Calculated properties

Compound, Space group, Case, Functional, Result, expt.
1T-zirconium disulfide, P-3m1, -, r2SCAN0, unit cell dimension a 3.683 angstrom; length of lattice vector c 6.113 angstrom, "a = 3.68, c = 5.85 Å (CdI2 type)"
CdCl2 (cadmium chloride), R-3m, -, HSE, calculated VBM–CBM gap 5.11 eV, "band gap = 6.4 eV (single crystal, near-normal-incidence reflectance)"
half-Heusler GdPdBi, -, -, DFT-LDA, second-order elastic constant C33 153 GPa; second-order elastic constant C44 42.1 GPa; second-order elastic constant C66 42.1 GPa, -
rhombohedral bismuth selenide, -, -, revTPSS, longitudinal elastic wave velocity 2.29 km s⁻¹; v_T 1.40 km s⁻¹; Debye temperature θ_D 137 K, Debye temperature = 182 K
mixed-valence perovskite CsAuI3, -, -, "HSE06, corrected for spin-orbit coupling", calculated VBM–CBM gap 1.32 eV, "band gap = 1.06 eV (powder, optical absorption edge)"
Ag1 Rb2 S4 V1, Fddd, structure from r2SCAN with the rVV10 vdW correction, "G0W0@r2SCAN, plus r2SCAN's shift by spin-orbit coupling", calculated VBM–CBM gap 2.80 eV, -
MgCr2O4, Cmcm, -, RPBE, second-order elastic constant C33 319 GPa; second-order elastic constant C44 108 GPa; second-order elastic constant C66 95.2 GPa, -
barite (barium sulfate), -, -, GGA-PBE, calculated VBM–CBM gap 6.01 eV, -